Calculated properties

According to DFT-PBEsol, GaInFeMn (space group Pmmm, #47) has a cell volume per atom of 14 Å^3/atom.
According to DFT-r2SCAN, Co2Al2Si (space group P-3m1) has a cell volume per atom of 13 Å^3/atom.
According to r²SCAN+D3(BJ)+SOC, Cu2ZrSc3 (space group P4/mmm, #123) (biaxial ε_∥ = +2.4%, (001) plane) has a cell volume per atom of 19 Å^3/atom.
At the r²SCAN+rVV10 level, HfTi4S10 (space group C2/m) shows a cell volume per atom of 20 Å^3/atom.
According to DFT-HSE06, Al2CdZn3P2N8 (space group P1, #1) has a cell volume per atom of 11 Å^3/atom.
According to mBEEF, LaScGa2 (space group P4/mmm) (-0.5% uniaxial strain along [001]) has a cell volume per atom of 22 Å^3/atom.
According to r²SCAN+rVV10, SnCuNi2 (space group I4/mmm, #139) (biaxial ε_∥ = +1%, (001) plane) has a cell volume per atom of 13 Å^3/atom. In the lab, unstrained SnCuNi2 (Fm-3m) shows a volume of 13.05 Å³/atom (diffraction).
At the DFT-r2SCAN level, Al2SrTe2Se2 (space group Pnc2, #30) shows a cell volume per atom of 31 Å^3/atom.
According to r²SCAN-L, Nb2TiZrSi2 (space group P4mm, #99) has a cell volume per atom of 17 Å^3/atom.
At the DFT (LDA) level, magnesium ditelluride (space group Pnnm, #58) shows a cell volume per atom of 29 Å^3/atom. Experimentally, MgTe2 (Pa-3) has a volume of 28.89 Å³/atom (diffraction).
At the DFT (LDA) level, SnPbSSe (space group R3m, #160) shows a cell volume per atom of 25 Å^3/atom.
According to MS-B86bl, IrRuZrSc (space group F-43m, #216) has a cell volume per atom of 17 Å^3/atom.
According to DFT (LDA), PbCd2SeTe2 (space group Cm) (-0.75% uniaxial strain along [010]) has a cell volume per atom of 34 Å^3/atom.
At the optB88-vdW level, AlAsSiSe (space group P3m1, #156) shows a cell volume per atom of 25 Å^3/atom.
According to r²SCAN+D3(BJ), GaInTe3 (space group Cmc21, #36) has a cell volume per atom of 32 Å^3/atom.
At the DFT-HSE06 level, Cd3BeTe2Se2 (space group Cmm2, #35) shows a cell volume per atom of 28 Å^3/atom.